thorium oxide selenide (No. 129) was studied in r2SCAN0, where its theoretical band gap equals 2.56 eV. When it is measured, the band gap is 1.65 eV (single crystal, single-crystal optical absorption).
Within MS2, Nb2S11Tl4 (No. 2) is found to have a theoretical least direct gap of 1.43 eV.
Within MS2, Fe3Al2Si4 (Cmcm) is found to have a lattice constant a of 3.620 Å, a lattice constant b of 12.160 Å and a lattice constant c of 9.981 Å. Experiment gives it a = 3.669, b = 12.385, c = 10.147 Å (293 K, diffraction, on the paper's own axes).
Within GGA-PBE, lawrencite (iron(II) chloride) (No. 166) is found to have a volume of 24.6 Å³ per atom. In experiments on it, the volume is 21.91 Å³/atom (diffraction).
nickel tantalate (No. 136) was studied in RPBE, where its spin moment of Ni equals 1.58 μB. Measurements on NiTa2O6 (P42/mnm) find an ordered moment of 1.93 μB (tri-rutile, for Ni, 2 K, neutron powder diffraction).
zirconium(III) chloride (No. 193) was studied in PBE0, where its spin moment of Zr equals 0.27 μB.
Within r2SCAN0, CaMn2O4 (Pbcm) is found to have a volume of 10.7 Å³ per atom. As measured, CaMn2O4 (Pbcm) has a volume of 10.64 Å³/atom (2 K, diffraction).
Within HSE06+D3, hexagonal niobium disilicide is found to have a lattice constant a of 4.703 Å and a lattice constant c of 6.489 Å. Experiment gives it a = 4.79, c = 6.583 Å (hexagonal, powder, X-ray diffraction).